MnCo$_2$Ga$_5$(01$\bar{1}$2) slab [R$\bar{3}$m, #166] | r²SCAN | work function φ: 4.35 eV
MnAs [P4/nmm] | r²SCAN | bulk elastic modulus: 24 GPa; vs measured: MnAs (P63/mmc): bulk modulus = 28.8 GPa (single crystal, Reuss value from compliances measured by Dörfler and Bärner)
LaNbO$_3$ [P$\bar{1}$, #2] | r²SCAN | volume per atom: 14.3 Å³/atom
MnCoRhSi [F$\bar{4}$3m, #216] | r²SCAN | net magnetization: 1.25 μB per atom
Co$_2$TiIn [Fm$\bar{3}$m, #225] | PBEsol | density: 8.67 g/cm³ | formation energy ΔE$_{cp}$ relative to the most competing phases: -10 meV/atom | Fermi-level density of states: 0.40 per eV per atom
Hf$_3$O$_4$ [P$\bar{1}$, #2] | r²SCAN | density: 10.77 g/cm³ | formation energy ΔE$_{cp}$ relative to the most competing phases: 61 meV/atom | cohesive energy (E$_{coh}$): 7.56 eV per atom | Fermi-level density of states: 0.07 per eV per atom
MgZn$_2$CoTe$_4$ [I$\bar{4}$2m, #121] | r²SCAN | density: 5.11 g/cm³ | formation energy ΔE$_{cp}$ relative to the most competing phases: 55 meV/atom | cohesive energy (E$_{coh}$): 2.83 eV per atom
VMo$_2$Cr [F$\bar{4}$3m, #216] | r²SCAN | density: 8.59 g/cm³ | formation energy ΔE$_{cp}$ relative to the most competing phases: 103 meV/atom | cohesive energy (E$_{coh}$): 4.85 eV per atom | Fermi-level density of states: 0.51 per eV per atom
calcium-ferrite-type CaCr$_2$O$_4$ | r2SCAN+U | ΔE$_f$: -2.71 eV per atom; vs measured: formation enthalpy = -1830 kJ/mol, or -2.71 eV/atom (298 K, thermochemical tables)
SnGeSi$_2$ [P$\bar{1}$, #2] | r²SCAN | density: 4.21 g/cm³ | formation energy ΔE$_{cp}$ relative to the most competing phases: 51 meV/atom | cohesive energy (E$_{coh}$): 4.07 eV per atom | Fermi-level density of states: 0.09 per eV per atom
Mn$_5$Si$_3$C [P6$_3$/mcm, #193] | r²SCAN | largest atomic magnetic moment: 2.56 Bohr magnetons | magnetic polarization J: 1.38 T | magnitude of the spin polarization at the Fermi level: 44 % | ferromagnetic stabilization energy relative to the lowest competing magnetic order: 48 meV per magnetic atom
YNiSb [F-43m] | HSEsol | theoretical E$_{gap}$: 0.45 eV
AlTiGeF9 [F23] | r²SCAN | net magnetization: 0.00 μB per atom
ZrFe$_4$Si$_2$ [Pnnm, #58], double counting: fixed, bands: r2scan, kelvin: 600 | r2SCAN+DMFT at 600 K with a fixed double counting, paramagnetic | DMFT gap in the paramagnetic phase: 0.0 eV | DMFT long-time local moment along one axis in the paramagnetic state, maximum over sites: 1.10 Bohr magnetons | largest unscreened (instantaneous) local moment along one axis within DMFT: 2.01 Bohr magnetons
BaZrSnO$_5$ [R3m, #160] | r²SCAN | net magnetization: 0.00 μB per atom
BaTaO$_3$ [Pm$\bar{3}$m, #221], plane: (0 0 1), along: 1 0 0 | PBEsol | τ$_{ideal}$: 27.9 GPa | shear strain at maximum shear stress: 35 %